Q: What does r²SCAN give for CuYTe2 [P3m1, No. 156]?
A: The mean atomic volume is 28.2 Å³ per atom.

Q: What does r2SCAN+rVV10 give for the ScTlTe2(0001) surface [P-3m1, No. 164]?
A: The ionization potential is 3.75 eV.

In the lab, the (110) surface of ZnTe (F-43m) shows an ionisation energy of 5.76 eV ((110) face). In the lab, ZnTe (F-43m) shows an electron affinity of 3.53 eV.
Q: What does DD-RSH-CAM, with the vacuum from r2SCAN+rVV10 give for the (110) surface of ZnTe [F-43m]?
A: The DD-RSH-CAM ionization potential is 5.83 eV and the electron affinity (EA) from the DD-RSH-CAM hybrid functional is 3.03 eV.

Task: estimate the r²SCAN result for RbNdTi2O6 [P4/mmm].
Answer: formation energy from the elements -3.25 eV atom⁻¹

Q: What does r²SCAN give for Zr3CuPS4 [P2/m, No. 10]?
A: The formation energy from the elements is -1.49 eV atom⁻¹.

Task: estimate the G0W0 with the Bethe-Salpeter equation (from r2SCAN) result for K2SrBr3Cl [C2].
Answer: lowest direct exciton energy (G0W0+BSE) 6.51 eV and calculated electron–hole binding energy counted in the optical gap E_opt 0.66 eV

When CdCl2 (R-3m) is measured, the band gap is 6.4 eV (single crystal, near-normal-incidence reflectance).
Task: estimate the HSE06 result for CdCl2 [C2/m, No. 12].
Answer: calculated energy band gap 4.41 eV

Task: estimate the r2SCAN+rVV10 result for GaInO2Cl2 [P2/c, No. 13].
Answer: mean atomic volume 17.6 Å³ per atom

Q: What does r2SCAN+rVV10 give for SnZrO4 [P2/c, No. 13]?
A: The crystal density is 6.26 g/cc, the energy above the lowest-energy combination of other phases is 43 meV/atom and the cohesive energy per atom is 6.31 eV atom⁻¹.

Task: estimate the r2SCAN+rVV10 result for Ba3Ga2O5Br2 [I4/mmm].
Answer: mean atomic volume 17.9 Å³ per atom

Q: What does HSE06 give for PbO2 [P-3m1, No. 164]?
A: The calculated E_g (direct) is 1.28 eV.

Task: estimate the RPBE result for the MgY2Ge2(1 0 0) surface [P4/mbm, No. 127].
Answer: RPBE adsorption energy of N -1.42 eV